Task: estimate the DFT-PBEsol result for zirconium diselenide (space group #129).
Answer: density of states within about 0.4 eV of the Fermi level 0.194 states/eV per atom

Q: What does DFT-PBEsol give for a neutral v_Co center in CoMnV₆ (space group #123) (supercell size: 32 atoms)?
A: The density of states within about 0.4 eV of the Fermi level is 1.029 states/eV per atom.

Experiment gives U2N2S (P-3m1) an ordered moment of 1.4 μB (for U, 4 K, neutron diffraction).
Task: estimate the DFT-PBEsol result for U₂N₂S (space group #164).
Answer: density of states within about 0.4 eV of the Fermi level 1.733 states/eV per atom, spin polarisation near the Fermi level 41.22 % and largest spin moment on one atom 0.872 μB

Q: What does DFT (r2SCAN) give for a Zr_Sc center in AlCuSc₂ (space group #123) (dopant: Zr, 12.5%)?
A: The density of states within about 0.4 eV of the Fermi level is 0.668 states/eV per atom.